| Formula | Space group | Functional | Remark | Volume [Å³/atom] | expt. |
|---|---|---|---|---|---|
| CdMgTe<sub>2</sub> | P4/mmm | PBEsol | - | 27 | - |
| As<sub>2</sub>HfMn<sub>4</sub> | P4<sub>2</sub>/mnm | PBEsol | - | 13 | - |
| CoZr<sub>4</sub> | Ibam | PBEsol | - | 20 | - |
| GaS | I4/mcm | r2SCAN | - | 21 | GaS (P63/mmc): volume = 21.57 Å³/atom (diffraction) |
| Ge<sub>3</sub>Mo<sub>2</sub>SiTa<sub>4</sub>Zr<sub>2</sub> | C2 | r2SCAN | - | 17 | - |
| As<sub>2</sub>O<sub>6</sub>Ra | P-31m | r2SCAN | - | 14 | - |
| Fr<sub>4</sub>HfTe<sub>4</sub> | Fmm2 | PBEsol | - | 51 | - |
| PdNi2Si4 | R-3m | r2SCAN | - | 14 | - |
| BiGeNaTe<sub>3</sub> | P3m1 | r2SCAN | - | 31 | - |
| MnFeCo3NiPd2 | C2/m | r2SCAN | - | 13 | - |
| TiNi2Cu | Pmmn | PET-OMat-S (machine-learned potential) | - | 12 | - |
| MgS<sub>4</sub>SeZn<sub>4</sub> | Imm2 | r2SCAN | - | 21 | - |
| NaB6C | Amm2 | PBEsol | - | 8 | - |
| Ba<sub>2</sub>HfS<sub>8</sub>SnSr<sub>2</sub> | Pm | PBEsol | - | 28 | - |
| S<sub>5</sub>SeSn<sub>2</sub>Zr | Cm | LDA | - | 22 | - |
| Fe<sub>3</sub>O<sub>12</sub>Sc<sub>4</sub>V | P-1 | r2SCAN | - | 10 | - |
| Ag<sub>3</sub>AuBi<sub>4</sub>Sr<sub>4</sub> | P-43m | AM05 | - | 30 | - |
| Pd6InSb | I4/mmm | PET-OMAD-S (machine-learned potential) | - | 16 | - |
| Sr2CuGe2 | C2/m | PBEsol | - | 25 | - |
| Pt5Ni4 | C2/m | MEAM (force field) | - | 13 | - |
| Bi<sub>3</sub>Cs<sub>3</sub>S<sub>3</sub>Se<sub>2</sub>Te | Cm | HSE06 | - | 34 | - |
| Al<sub>6</sub>Co<sub>3</sub>Cu<sub>2</sub>Ni | Pm | r2SCAN | - | 12 | - |
| I<sub>3</sub>NbTe | P2/c | PET-MAD-S 1.6+D3(BJ) (machine-learned potential) | - | 35 | - |
| AlCu<sub>2</sub>Y<sub>3</sub> | P4/mmm | SevenNet-0 (machine-learned potential) | - | 22 | - |
| CuV<sub>5</sub> | Cmmm | MACE-MPA-0 (machine-learned potential) | - | 13 | - |
| Mg<sub>2</sub>SSe<sub>8</sub>TeZn<sub>8</sub> | C2 | PBEsol | doubtful: it relaxed to a cell whose proportions differ from the given one's by over 8% | 23 | - |
| Au<sub>4</sub>InSb | F-43m | PET-MAD-S 1.6 (machine-learned potential) | - | 21 | - |
| AgCsMgS<sub>2</sub> | Cmme | r2SCAN-L | - | 27 | - |
| rock-salt TiC | Fm-3m | r2SCAN | - | 10 | volume = 10.13 Å³/atom (diffraction) |
| Ca<sub>7</sub>O<sub>12</sub>Ru<sub>2</sub>Zn | R32 | PBEsol | - | 12 | - |
| Co<sub>2</sub>Ni<sub>8</sub>Pt | C2/m | PBEsol | - | 11 | - |
| Sc5PdGa4 | P4/mmm | PET-OMAD-S (machine-learned potential) | - | 18 | - |